Computed values

formula; space group; case; functional; volume [Å³ per atom]; lab value
Co4Hf4Si7; I4/mmm; +3% equibiaxial strain in (001); PBE; 14.5; -
TiTaSiGe; Pmmm; -2% biaxial strain in the (001) plane; PET-OMat-S (machine-learned potential); 15.6; -
SnGe3O8; Pmmm; +1.5% equibiaxial strain in (001); PBE; 10.8; -
In2Ga2SSe3; P3m1; pressure: 1 GPa; PBE+D3(BJ); 25.2; -
Ge9Si5; R3m; -1.6% equibiaxial strain in (0001); MACE-MPA-0 (machine-learned potential); 21.7; -
Ti3MoAl8; Imm2; +3% equibiaxial strain in (001); MACE-MPA-0 (machine-learned potential); 16.0; -
Ti2InC MAX phase; -; pressure: 3 GPa; CHGNet 0.3.0 (machine-learned potential); 14.9; -
O3-NaRhO2; R-3m; -; PBEsol; 10.7; volume 10.75 Å³/atom (diffraction)
PdIn; Pm-3m; -1% uniaxial deformation along [110]; MACE-MPA-0 (machine-learned potential); 17.8; -
wurtzite GaN; P63mc; -; PBEsol; 11.4; volume 11.52 Å³/atom (diffraction)
Al3PAsSb; P3m1; -3% equibiaxial strain in (0001); PET-MAD-S 1.6 (machine-learned potential); 23.1; -
Ga2AlN3; Cm; +1.5% equibiaxial strain in (001); PBEsol; 11.3; -
body-centered cubic gallium; Im-3m; -; PBEsol; 18.1; Ga (Cmcm): volume 18.68 Å³/atom (257 K, diffraction)
InB3Al2N6; P3m1; -; LDA; 8.7; -
epsilon-indium monoselenide; -; -1.5% equibiaxial strain in (0001); PET-OMAD-S+D3(BJ) (machine-learned potential); 26.8; -
CuZn3Sn2; Pmm2; -; PBEsol; 18.6; -
cubic LaAlO3; Pm-3m; -1% biaxial strain in the (111) plane; PET-OMat-S (machine-learned potential); 10.9; unstrained LaAlO3 (Pm-3m): volume 11.08 Å³/atom (diffraction)
Be4I5Br3; P1; -1% equibiaxial strain in (001); PET-MAD-S 1.6+D3(BJ) (machine-learned potential); 31.2; -
LaPbAlZrO6; F-43m; -; MACE-MPA-0 (machine-learned potential); 12.8; -
rock-salt lead(II) telluride; -; -; optB88-vdW; 35.2; volume 33.73 Å³/atom (diffraction)
YSc2AlN4; C2; -; PBEsol; 11.4; -
Ba2ScTaO6; Amm2; +1% uniaxial deformation along [010]; PBE; 14.6; -
Ta3W4Ag; Pm; +1% uniaxial deformation along [010]; EAM (force field); 17.1; -
In2CO; P-6m2; -; MACE-MPA-0 (machine-learned potential); 15.7; -